DFT results

crystal & symmetry & system & theory & remark & result & observed \\
\hline
alpha-TeO2 & P41212 & - & HSE06, corrected for spin-orbit coupling & - & heat of formation -0.9 eV/atom & formation enthalpy = -77.1 kcal/mol (298 K) \\
PdCs$_{2}$Se$_{8}$ & I4$_{1}$/acd & - & vdW-DF2 & - & volume per atom 37 Å³ per atom & - \\
chromium dichloride & Pnnm & - & r²SCAN+D3 & D3 may have made this false & volume per atom 22 Å³ per atom & volume = 22.88 Å³/atom (diffraction) \\
δ-molybdenum mononitride & P6$_{3}$mc & - & r²SCAN0 & - & volume per atom 10 Å³ per atom & volume = 10.01 Å³/atom (diffraction) \\
titanium(III) nitride & - & - & optB88-vdW & - & heat of formation -2.0 eV/atom & formation enthalpy = -80.5 kcal/mol (face-centred cubic) \\
Pd$_{3}$Li$_{2}$B & P4$_{3}$32 & - & PBE0 & - & volume per atom 13 Å³ per atom & volume = 12.83 Å³/atom (diffraction) \\
SnSr$_{2}$Se$_{5}$ & P2$_{1}$2$_{1}$2 & - & r²SCAN & - & calculated minimum direct band gap 1.37 eV & - \\
rock-salt calcium monotelluride & - & - & SCAN & - & B$_{0}$ 40 GPa & bulk modulus = 42 GPa (NaCl type, mean cation polyhedral modulus, equals crystal's by symmetry) \\
Ho$_{2}$Ba$_{3}$P$_{4}$S$_{16}$ & Pbcn & - & RPBE & - & cell parameter a 19.957 angstrom; cell length b 10.649 angstrom; c-axis length 13.027 angstrom & a = 19.088, b = 10.248, c = 12.565 Å (293 K, diffraction, on the paper's own axes) \\
ErVO4 & I41/amd & - & revPBE & 4f levels left out & calculated minimum direct band gap 2.91 eV & - \\
rock-salt europium monotelluride & - & - & r²SCAN & - & cell parameter a 6.561 angstrom & a = 6.603 Å (NaCl type) \\
In$_{2}$Zn$_{2}$S$_{5}$ & R3m & - & RPBE & - & cell parameter a 3.965 angstrom; c-axis length 47.715 angstrom & a = 3.85, c = 46.27 Å (IIIa, 300 K) \\
KInTe$_{2}$O$_{6}$ & Pnma & r²SCAN-relaxed geometry & HLE17 & - & calculated E$_{g}$ 3.7 eV & - \\
brownmillerite-type Co$_{2}$Sr$_{2}$O$_{5}$ & Ima2 & - & r²SCAN+D4 & - & volume per atom 13 Å³ per atom & volume = 13.36 Å³/atom (diffraction) \\
half-Heusler BiPtLu & - & - & B3LYP & - & volume per atom 25 Å³ per atom & - \\
Mn3O4 & I41/amd & - & SCAN & - & B$_{0}$ 147 GPa & bulk modulus = 134 GPa (tetragonal spinel, powder, high-pressure XRD) \\
tungsten(IV) chloride & C2/m & - & r²SCAN+rVV10 & - & heat of formation -1.1 eV/atom & formation enthalpy = -443.1 kJ/mol (298 K) \\
NaCl-type calcium monoselenide & - & - & revPBE & - & ε$_{s}$ 13 & static permittivity = 7.8 \\
Cs2Hg3S4 & Ibam & - & HSE06+D3 & - & volume per atom 28 Å³ per atom & volume = 29.19 Å³/atom (293 K, diffraction) \\
monoclinic aluminium molybdate & - & - & r²SCAN & - & ε$_{s}$ 7 & - \\
rock-salt rubidium chloride & - & - & revPBE & - & rigidity modulus μ of the isotropic aggregate 6.52 GPa; polycrystalline Young's modulus E 16.3 GPa; aggregate Poisson's ratio 0.253; C11 22.9 GPa; C12 5.1 GPa; C13 5.1 GPa & shear modulus = 7.61 GPa (rock salt, 298 K, Hill average from single-crystal stiffnesses, ultrasonic pulse), Young's modulus = 21 GPa (cubic, polycrystal, 293 K), Poisson's ratio = 0.297 (rock salt, 295 K, Hill average from single-crystal stiffnesses, ultrasonic pulse), C11 = 36.4 GPa (295 K), C12 = 6.2 GPa (rock salt, single crystal) \\
alpha-ThSi2-type LaSi2 & I41/amd & - & r²SCANh & - & cell parameter a 4.415 angstrom; c-axis length 13.488 angstrom & a = 4.305, c = 13.84 Å \\
β-SnAg$_{8}$Se$_{6}$ & - & - & revPBE & it relaxed far from the starting structure & volume per atom 25 Å³ per atom & volume = 22.80 Å³/atom (diffraction) \\
m-gallium monotelluride & - & - & BLYP & it relaxed far from the starting structure; without LO-TO splitting & highest Γ-point phonon frequency 252 1/cm & highest zone-centre phonon = 284 cm⁻¹ (Raman scattering) \\